First-principles data

## Al3CoCu3 (R3m, rhombohedral), +2.4% biaxial strain in the (0001) plane
MACE-MPA-0 (machine-learned potential) results
volume: 13.4 Å³ per atom

## MoN2Nb (P3m1, trigonal)
PET-MAD-S 1.6 (machine-learned potential) results
lowest optical phonon at the zone centre (negative if imaginary): 99.79 cm⁻¹

## HgPb5S3Te3 (P3m1, trigonal)
B3LYP results
calculated band gap: 1.07 eV

## rock-salt SnS (Fm-3m)
DFT-LDA results
energy relative to the Cmcm structure: 9.44 meV/atom

## CoAg2Al3 (P3m1)
GGA-PBE results
formation energy: -0.12 eV per atom

## Hg6ZnSeTe6 (R3m), +2% biaxial strain in the (0001) plane
PET-OMAD-S (machine-learned potential) results
energy relative to the unstrained cell: 5.895 meV/atom
mean in-plane stress, positive in tension: 1.391 GPa

## 2H-germanium, +1.2% biaxial strain in the (10-10) plane
HSE results
remark: doubtful: it includes the strain energy of another functional's geometry
energy relative to the unstrained cell: 4.125 meV/atom

## AuScSn (F-43m, cubic), on the lattice of LuAuSn
GGA-PBE results
longitudinal speed of sound in a polycrystal: 3.722 km/s
transverse speed of sound in a polycrystal: 2.130 km/s
elastic Debye temperature: 242.2 K

## Bi2LiPZn4 (P4/mmm, tetragonal), at 4.5 GPa
GGA-PBEsol results
remark: doubtful
density of states within about 0.2 eV of the Fermi level: 0.144 states/eV per atom

## HfNbO4 (P-4m2, tetragonal), +1% biaxial strain in the (001) plane
GGA-PBE results
energy relative to the unstrained cell: 3.671 meV/atom
mean in-plane stress, positive in tension: 5.605 GPa

## Zr2FeBiTe2 (P-4m2)
GGA-PBEsol results
net magnetic moment: 0.35 μB per atom

## AlGaNSb (Pmm2, orthorhombic)
PET-MAD-S 1.6 (machine-learned potential) results
formation energy: -0.23 eV per atom

## Co6Pd (C2/m, monoclinic), +2.4% biaxial strain in the (001) plane
GGA-PBEsol results
longest distance from Pd to its first shell of neighbours: 2.571 Å
strain normal to the (001) plane: -2.455 %

## SnGe7S2Se6 (Pm), +0.8% biaxial strain in the (001) plane
PBE0@PBE results
calculated smallest direct gap: 1.863 eV

## Ag2ClF (P4/mmm, tetragonal)
LAK results
mean electron effective mass: 0.37 electron masses

## antimony tritelluride (Pnma, orthorhombic)
PBE+D3(BJ) results
remark: without LO-TO splitting
highest zone-center phonon frequency: 166 cm⁻¹
lab value: Sb2Te3 (rhombohedral, R-3m): highest zone-centre phonon = 165 cm⁻¹ (Raman spectroscopy)

## Cd5S5SeZn (P2, monoclinic), +1.5% uniaxial strain along [001]
r²SCAN results
volume: 25.0 Å³ per atom

## NbTaSi2 (P4/mmm)
PET-MAD-S 1.6 (machine-learned potential) results
bulk modulus: 152 GPa

## FeGeSc (P-62m, hexagonal)
GGA-PBE results
volume: 16.0 Å³ per atom

## Fe2Mn2Ni11Pd (Amm2, orthorhombic), +1% biaxial strain in the (100) plane
SevenNet-l3i5 (machine-learned potential) results
energy relative to the unstrained cell: 1.266 meV/atom
mean in-plane stress, positive in tension: 1.740 GPa

## Co4HoSn12 (Im-3, cubic)
GGA-PBE results
lattice constant a: 9.224 Å

## CuZnGaSb2 (Pmmm)
GGA-PBE results
formation energy: 0.19 eV per atom

## MgCdB4C4 (P2/m)
SevenNet-0 (machine-learned potential) results
shear modulus (Hill average): 49.20 GPa
Young's modulus (Hill average): 133.0 GPa
Poisson's ratio (Hill average): 0.351
longitudinal speed of sound in a polycrystal: 7.657 km/s
transverse speed of sound in a polycrystal: 3.665 km/s
elastic Debye temperature: 563.3 K

## CaO6SrTi2 (Fm-3m, cubic)
rigid-ion Morse (force field) results
volume: 11.7 Å³ per atom

## AgF6Si (P-1, triclinic)
DFT-LDA results
remark: doubtful: it relaxed to a cell whose proportions differ from the given one's by over 8%
formation energy: -2.58 eV per atom

## CdHgZnTe3 (P3m1)
Stillinger-Weber (force field) results
lowest optical phonon at the zone centre (negative if imaginary): 38.75 cm⁻¹

## Cu2LaSn2 (P4/nmm, tetragonal), +1.5% uniaxial strain along [001]
r²SCAN results
energy relative to the unstrained cell: 1.045 meV/atom
uniaxial stress, positive in tension: 1.198 GPa

## Al2Ir (I4/mcm), on the lattice of Al2Cu
GGA-PBE results
density of states within about 0.4 eV of the Fermi level: 0.646 states/eV per atom
spin polarisation near the Fermi level: -2.84 %
largest spin moment on one atom: 0.218 μB
Drude plasma energy (mean over directions): 6.268 eV
Drude plasma energy (in the basal plane): 6.730 eV
Drude plasma energy (along c): 5.222 eV

## lead titanium oxide (Amm2, orthorhombic), -1% biaxial strain in the (100) plane
GGA-PBE results
longest distance from Pb to its first shell of neighbours: 2.620 Å
strain normal to the (100) plane: 0.758 %

## O6RuSr2Ti (P4/mmm, tetragonal), -1.5% uniaxial strain along [100]
GGA-PBE results
volume: 12.2 Å³ per atom

## Sr4FeWO8 (Cmmm)
PBE+U results
lattice constant a: 5.720 Å
lattice constant b: 12.66 Å
lattice constant c: 5.738 Å

## lanthanum orthoniobate (I41/a, tetragonal), +2% biaxial strain in the (001) plane
GGA-PBE results
volume: 14.7 Å³ per atom
lab value: unstrained LaNbO4 (C2/c): volume = 13.85 Å³/atom (diffraction)